Computed values

## NbRhCo2 [P4/mmm]
SevenNet-l3i5 (machine-learned potential) results
remark: without LO-TO splitting
top optical phonon: 226 cm⁻¹

## monoclinic tritin tetraoxide (Sn3O4) [No. 14], biaxial ε∥ = +2.4%, (100) plane
r²SCAN+rVV10 results
remark: without LO-TO splitting
top optical phonon: 685 cm⁻¹
observed: Sn3O4 (monoclinic, P21/c): highest zone-centre phonon = 700 cm⁻¹ (film, 295 K, Raman)

## tetragonal Mg-Ni-Al compound MgNi2Al [No. 123], ε_[110] = +1.5%, uniaxial
AM05 results
remark: without LO-TO splitting
top optical phonon: 332 cm⁻¹

## tetragonal Fe-Ga-Al compound Fe3Ga2Al [No. 123]
DFT-PBEsol results
remark: without LO-TO splitting
top optical phonon: 326 cm⁻¹

## monoclinic rubidium lead cadmium selenide (Rb2PbCd2Se4) [No. 12], +3% strain along [010], no Poisson relaxation
DFT (r2SCAN) results
remark: without LO-TO splitting
top optical phonon: 196 cm⁻¹

## orthorhombic Ge1 Ir1 Pt1 Si1 [No. 31]
PET-OMat-S (machine-learned potential) results
remark: without LO-TO splitting
top optical phonon: 381 cm⁻¹

## cubic scandium zirconium carbide (ScZr3C) [No. 221], using the ScZr3O cell parameters
MACE-MPA-0 (machine-learned potential) results
remark: without LO-TO splitting
top optical phonon: 430 cm⁻¹

## tetragonal Ti-Pt-Pd compound TiPt6Pd [No. 123], biaxial ε∥ = -1%, (001) plane
MACE-MPA-0 (machine-learned potential) results
remark: without LO-TO splitting
top optical phonon: 195 cm⁻¹